calcite LuBO3 (R-3c): calculated and measured properties

Lattice constant c
- calculated, PBEsol: 16.08 Å
- calculated, r2SCAN: 16.17 Å
- calculated, PBE: 16.2 Å
- expt.: 16.214 Å (calcite type)
- expt.: 16.212 Å (diffraction)

Volume
- calculated, AM05: 11.26 Å³/atom
- calculated, TM: 11.37 Å³/atom
- calculated, r2SCAN+U: 11.26 Å³/atom
- calculated, SevenNet-l3i5 (machine-learned potential): 11.35 Å³/atom
- calculated, HSE06: 11.37 Å³/atom
- calculated, PBE: 11.6 Å³/atom
- calculated, PET-OMAD-S (machine-learned potential): 11.59 Å³/atom
- calculated, PET-OMat-S (machine-learned potential): 11.32 Å³/atom
- calculated, PBE+D3(BJ): 11.41 Å³/atom
- calculated, r2SCANh: 11.23 Å³/atom
- calculated, LDA: 10.88 Å³/atom
- calculated, PBE0: 11.36 Å³/atom
- calculated, PBEsol: 11.24 Å³/atom
- calculated, r2SCAN: 11.27 Å³/atom
- expt.: 11.31 Å³/atom (diffraction)

Lattice constant a
- calculated, r2SCAN: 4.927 Å
- calculated, PBE: 4.921 Å
- calculated, PBEsol: 4.921 Å
- expt.: 4.913 Å (calcite type)

Thermal expansion at 300 K
- calculated, PBEsol, fully quasi-harmonic: 3.6 10⁻⁶/K
- calculated, r2SCAN: 2.47 10⁻⁶/K
- calculated, r2SCAN, quasi-harmonic to first order: 3.5 10⁻⁶/K
- calculated, PBEsol, quasi-harmonic to first order: 3.5 10⁻⁶/K
- calculated, PET-OMAD-S (machine-learned potential): 10.48 10⁻⁶/K
- calculated, PBEsol: 2.225 10⁻⁶/K
- expt.: 1.5 10⁻⁶/K (calcite, along a)
- expt.: -0.33 10⁻⁶/K (in the basal plane, 293 K, high-temperature powder XRD)